DFT results

ZrGeO₄ (space group #115) by SCAN (remark: doubtful) -> hole mass (harmonic mean over directions) 1.578 m_e
Ta₃ZnN (space group #63), pressure: 4 GPa by SevenNet-l3i5 (machine-learned potential) -> volume 14 Å³/atom
PtNi (space group #59), +2% strain applied along the [001] axis by optPBE-vdW -> magnetic moment 0.5 μB/atom [experiment: unstrained PtNi (disordered, Fm-3m): saturation moment per atom 0.25 μB (disordered, vibrating sample magnetometer)]
ZnLi₂SiTe₄ (space group #121) by TASK -> calculated band gap 2.0 eV
C₃H₃BrO₂ (space group #36), pressure: 3 GPa by PBEsol+D4 -> volume 10 Å³/atom [experiment: C3H3BrO2 (Cmc21) at ambient pressure: volume 12.01 Å³/atom (100 K, diffraction)]
σ-Ta₂Al (space group #136), (110) biaxial strain, ε = +1.2% by r2SCAN meta-GGA -> lattice constant a 9.925 Å, lattice constant c 5.258 Å, density 12.47 g/cm³, mean distance to the nearest neighbour 2.671 Å, shortest distance from Ta to its first shell of neighbours 2.611 Å, longest distance from Ta to its first shell of neighbours 3.352 Å [experiment: unstrained Ta2Al (Nb2Al type, P42/mnm): a = 9.828, c = 5.232 Å; unstrained Ta2Al (P42/mnm): density 12.774 g/cm³ (X-ray)]
VCuIn2 (space group P4/mmm) by r2SCAN meta-GGA -> density of states within about 0.2 eV of the Fermi level 0.386 states/eV per atom, mean Fermi velocity 3.983 10⁵ m/s, shear modulus (Hill average) 57.86 GPa, Young's modulus (Hill average) 148.9 GPa, elastic constant C11 188.5 GPa, elastic constant C12 70.43 GPa
Al₆As₅Sb (space group #6) by MACE-MPA-0+D3(BJ) (machine-learned potential) -> formation energy -0.4 eV/atom
PdCoO₂ delafossite, +2% uniaxial deformation along [0001], cell otherwise fixed by r2SCAN meta-GGA -> mean distance to the nearest neighbour 1.937 Å, shortest distance from Pd to its first shell of neighbours 2.037 Å, longest distance from Pd to its first shell of neighbours 2.037 Å
Ir₃Co₄Ag (space group #8) by PET-OMat-S (machine-learned potential) -> shear modulus (Hill average) 86.42 GPa, Young's modulus (Hill average) 227.8 GPa, Poisson's ratio (Hill average) 0.318, longitudinal speed of sound in a polycrystal 4.736 km/s, transverse speed of sound in a polycrystal 2.447 km/s, elastic Debye temperature 344.8 K
Fe3AlB4 (space group Pmmm) by r2SCAN meta-GGA (remark: doubtful: it includes the strain energy of another functional's geometry) -> formation energy -0.1 eV/atom
ZrScFe7 (space group Cm) by WC -> density of states within about 0.2 eV of the Fermi level 0.716 states/eV per atom, spin polarisation near the Fermi level -18.89 %, largest spin moment on one atom 2.365 μB
MoPt₄S₆Se₄ (space group #156) by HSE06 hybrid DFT -> density of states within about 0.4 eV of the Fermi level 0.106 states/eV per atom
BeHg₆Te₇ (space group #146) by DFT (PBEsol) -> bulk modulus 44 GPa
Al₂SeS (space group #10) by DFT-LDA -> electron effective mass 0.87 m_e
Ga₄SbBi₃ (space group #160) by PET-MAD-S 1.6 (machine-learned potential) -> elastic constant C44 21.92 GPa, Poisson's ratio (Hill average) 0.258, longitudinal speed of sound in a polycrystal 3.367 km/s, transverse speed of sound in a polycrystal 1.923 km/s, elastic Debye temperature 201.8 K
Ba2SrRu3O9 (space group R-3m), at 6 GPa by r2SCAN meta-GGA -> volume 13 Å³/atom
Mg₂GeTe₄ (space group #121) by RS-DDH -> calculated smallest direct gap 2.278 eV
L12 TiPt₃ by rMS-RPBEl (remark: doubtful) -> density of states within about 0.2 eV of the Fermi level 0.359 states/eV per atom
C₁₈H₄F₄N₄S₄ (space group #2), pressure: 4.5 GPa by r2SCAN+rVV10 -> electron effective mass 1.37 m_e
yavapaiite-type SrGeP₂O₈ (space group #12), (001) biaxial strain, ε = +2.4% by SevenNet-l3i5 (machine-learned potential) -> volume 13 Å³/atom [experiment: unstrained SrGeP2O8 (C2/c): volume 12.17 Å³/atom (293 K, diffraction)]
BN (space group #187), +3% uniaxial deformation along [11̄00], cell otherwise fixed by r2SCAN+rVV10 -> energy relative to the unstrained cell 21.56 meV/atom, uniaxial stress, positive in tension 26.11 GPa
Co₂AlGa₂ (space group #164), cell parameters taken from Co₂AlSi₂ by MACE-MPA-0 (machine-learned potential) -> shear modulus (Hill average) 76.91 GPa, Young's modulus (Hill average) 206.9 GPa, elastic constant C11 312.6 GPa, elastic constant C12 159.9 GPa, elastic constant C13 146.0 GPa, elastic constant C33 504.7 GPa
Y₄Ag₂ZnGa (space group #166), +1.12% shear deformation between [11̄00] and [112̄0] by r2SCAN meta-GGA -> mean distance to the nearest neighbour 3.085 Å, shortest distance from Zn to its first shell of neighbours 3.106 Å, longest distance from Zn to its first shell of neighbours 3.134 Å